DFT results

## BaSi2-type BaGe2
r2SCAN shifted to the HSE06 gap results
static refractive index n(0): 3.62
ε∞: 13.1
refractive index at 589 nm: 4.59
long-wavelength Δn: 0.071
birefringence value (Δn) at λ = 589 nm: 0.496
optical absorption edge at 1 μm⁻¹ (direct transitions only): 1.16 eV

## Hf2ZrNi4Bi2Sb2 [#121]
r2SCAN results
mean Hf Bader volume: 14.7 Å3
mean Zr Bader volume: 15.1 Å3
mean Ni Bader volume: 16.6 Å3
mean Bi Bader volume: 30.7 Å3
mean Sb Bader volume: 26.9 Å3

## KScIn2Br6 [#148]
r2SCAN + spin-orbit coupling results
valence-band spin splitting Δv: 0.00 meV
valence-band linear Rashba/Dresselhaus spin-splitting coefficient: 0.00 eV Å
CB spin splitting: 0.00 meV
linear spin-splitting coefficient of the conduction band: 0.00 eV Å

## ZrFeIr4Zn2 [#123]
r2SCAN results
L*: 79
a* (CIELAB colour): 0.00
color parameter b*: -1
CIE 1976 a,b chroma: 1

## C30H30ClNO6S [#1]
r2SCAN+rVV10 results
mean C Bader volume: 9.7 Å3
mean H Bader volume: 6.7 Å3
mean O Bader volume: 16.4 Å3
mean N Bader volume: 11.2 Å3
mean S Bader volume: 5.8 Å3
mean Cl Bader volume: 30.3 Å3

## La2RuCu3Sn4 [#115], ruthenium-99 Mössbauer spectra
r2SCAN results
Ru isomer shift relative to Ru metal: -0.48 mm/s
quadrupole coupling eQV_zz at the Ru site: -0.52 mm/s
EFG Vzz (Ru): -6.69 ×10²¹ V/m²
Ru quadrupolar asymmetry parameter ηQ: 0.00

## Sc2Pd2In [#71]
r2SCAN results
occupation n_5p per In atom: 2.7
occupied In 5p band center relative to the Fermi level: -2.58 eV

## C18H24I2 [#2]
r2SCAN+rVV10 shifted to the HSE06 gap results
refractive index for 589 nm light polarised at an angle of 39° to the b-axis: 1.77
refractive index at 589 nm at 30° to the c axis: 1.78
refractive index for 589 nm light polarised at an angle of 51° to the b-axis: 2.06

## NaBa2Ag2 [P4/mbm]
r2SCAN results
optical reflectivity R at 450 nm: 48 %
optical reflectivity R at 550 nm: 47 %
optical reflectivity R at 633 nm: 58 %
optical reflectivity R at 650 nm: 59 %

## YNiGe3 [#107]
r2SCAN results
L*: 82
a* (CIELAB colour): 1
color parameter b*: 1
CIE 1976 a,b chroma: 1

## CsCl-type PdCu
r2SCAN results
dNN(Pd–Cu): 2.58 Å

## Ni3RuB2 [#12]
r2SCAN results
imaginary part of the dielectric constant due to interband transitions at 3 eV: 13
imaginary part of the dielectric constant due to interband transitions at 5 eV: 8.9

## Y5Pt2Au2 [#64]
r2SCAN results
small-sphere absorption in water over the 400–700 nm range: 25 μm²/μm³
small-sphere absorption in water over the 700–1350 nm range: 5.5 μm²/μm³

## Cs2PdC2 [P-3m1]
r2SCAN results
density-of-states mass of conduction electrons: 1.2 m0
effective density of states for electrons at room temperature: 3.4e+19 cm⁻³
splitting between the lowest and second-lowest conduction bands: 0.00 eV
hole effective mass mh*: 0.76 m0
valence-band density-of-states effective mass: 5.6 m0
300 K effective density of valence-band states NV: 3.4e+20 cm⁻³

## Ca4AsPO [I4mm]
r2SCAN results
Pugh's ductility index (B/G): 1.37
longitudinal speed of sound: 6.42 km/s
transverse sound velocity: 3.91 km/s
mean acoustic wave velocity: 4.32 km/s
Debye temperature: 458 K
minimum lattice thermal conductivity: 1.0 W/m·K

## SrSb2 [#11], antimony-121 Mössbauer spectra
r2SCAN+rVV10 results
average isomer shift relative to InSb: -1.07 mm/s

## La6AuAs5 [C2/m]
r2SCAN+rVV10 results
real dielectric function ε1(633 nm): 9.8
Im(ε) at 633 nm: 13

## CsBiCdCl6 [#149]
r2SCAN+rVV10 shifted to the HSE06 gap results
static refractive index n(0): 1.78
ε∞: 3.18
refractive index at 589 nm: 1.83
long-wavelength Δn: 0.017
birefringence value (Δn) at λ = 589 nm: 0.020
V-number: 24

## GeSeBr2 [#52]
r2SCAN + spin-orbit coupling results
valence-band spin splitting Δv: 0.00 meV
valence-band linear Rashba/Dresselhaus spin-splitting coefficient: 0.00 eV Å
CB spin splitting: 0.00 meV
linear spin-splitting coefficient of the conduction band: 0.00 eV Å

## Ni5In3Sn2 [#63]
r2SCAN results
total DOS at the Fermi energy calculated with SOC: 0.40 per eV per atom

## Mn2MoGa [#123]
r2SCAN results
occupation n_4p per Ga atom: 2.6
occupied Ga 4p band center relative to the Fermi level: -3.51 eV

## AlTiTaO6 [#102]
r2SCAN shifted to the HSE06 gap results
optical absorption edge at 1 μm⁻¹ (direct transitions only): 4.43 eV
theoretical absorption onset relative to the band gap: 0.76 eV
optical absorption edge at 10 μm⁻¹ (direct transitions only): 4.65 eV
direct-transition absorption coefficient α(589 nm): 0.00 per μm
limiting efficiency of a 0.5-micrometre-thick solar cell based on the direct absorption spectrum: 0.0 %

## La3RuGa3Ge2 [#189]
r2SCAN results
EFG Vzz (Ge): -13.3 ×10²¹ V/m²
Ge quadrupolar asymmetry parameter ηQ: 0.00
magnitude of the Ge quadrupole coupling constant: 63.2 MHz
Ge NQR frequency ν_NQR (highest line): 10.5 MHz

## RbCd4As3 [#166]
r2SCAN+rVV10 results
cell volume per atom: 26.7 Å³ per atom
experimental value: volume = 26.70 Å³/atom (200 K, diffraction)

## Y2SeF4 [#166]
r2SCAN results
bulk modulus B: 116 GPa

## K2CuIn3Se6 [C2/c]
r2SCAN+rVV10 results
average QTAIM charge of K: 0.83 e
average QTAIM charge of Cu: 0.41 e
average QTAIM charge of In: 1.12 e
average QTAIM charge of Se: -0.90 e

## SrZn2MnF8 [#82]
r2SCAN+U results
mh (∥ ab): 8.9 m0

## HfRhZn [#63]
r2SCAN results
remark: metallic, and in good metals electrons carry most of the heat
Pugh's ductility index (B/G): 2.41
longitudinal speed of sound: 4.71 km/s
transverse sound velocity: 2.43 km/s
mean acoustic wave velocity: 2.72 km/s
Debye temperature: 319 K
minimum lattice thermal conductivity: 0.82 W/m·K

## Hf2ZrTi3N6 [C2/m]
r2SCAN results
small-sphere absorption in water over the 400–700 nm range: 52 μm²/μm³
small-sphere absorption in water over the 700–1350 nm range: 1.7 μm²/μm³

## La3CoO6 [#36]
r2SCAN+U shifted to the HSE06 gap results
static refractive index n(0): 2.01
ε∞: 4.03
refractive index at 589 nm: 2.06
long-wavelength Δn: 0.078
birefringence value (Δn) at λ = 589 nm: 0.095
V-number: 24

## RhPb2 [#140]
r2SCAN results
real dielectric function ε1(633 nm): -7.5
Im(ε) at 633 nm: 22

## Sr2MnRh2 [#71]
r2SCAN results
EFG Vzz (Sr): -6.40 ×10²¹ V/m²
Sr quadrupolar asymmetry parameter ηQ: 0.51
magnitude of the Sr quadrupole coupling constant: 47.2 MHz
Sr NQR frequency ν_NQR (highest line): 7.70 MHz
EFG Vzz (Mn): 8.29 ×10²¹ V/m²
Mn quadrupolar asymmetry parameter ηQ: 0.62